First-principles data

[r²SCAN+rVV10] Tl4OBrCl in No. 11: volume = 29 Å³/atom
[r2SCAN] PtVS2 in P63/mmc: volume = 16 Å³/atom
[r2SCAN] Hf2Pt2Au in P4/mbm: volume = 18 Å³/atom
[r2SCAN] Ni5GaAl2 in No. 139: volume = 11 Å³/atom
[r2SCAN] cubic perovskite strontium metagermanate: volume = 11 Å³/atom; vs expt.: SrGeO3 (C2/c): volume 15.91 Å³/atom (293 K, diffraction)
[r²SCAN+rVV10] KNa2MnS4 in I-42m: volume = 25 Å³/atom
[r²SCAN+U+rVV10] K2AgVCl6 in No. 12: volume = 26 Å³/atom
[r2SCAN] Fe5Pd7 in No. 12: volume = 14 Å³/atom
[r2SCAN] Ag4Zn4In in No. 139: volume = 16 Å³/atom
[r2SCAN] CsPuF3 in C2/m: volume = 23 Å³/atom
[r2SCAN] Y3RuGe3 in No. 12: volume = 21 Å³/atom
[r2SCAN] Mg8Ag6Zn in No. 148: volume = 20 Å³/atom
[r²SCAN+rVV10] Cs2CuRuCl6 in P-3m1: volume = 26 Å³/atom
[r2SCAN] Y6Ag2N in P21/c: volume = 25 Å³/atom
[r2SCAN] FeCo4Ni7 in P-1: volume = 11 Å³/atom
[r2SCAN] KAuSn3 in No. 107: volume = 28 Å³/atom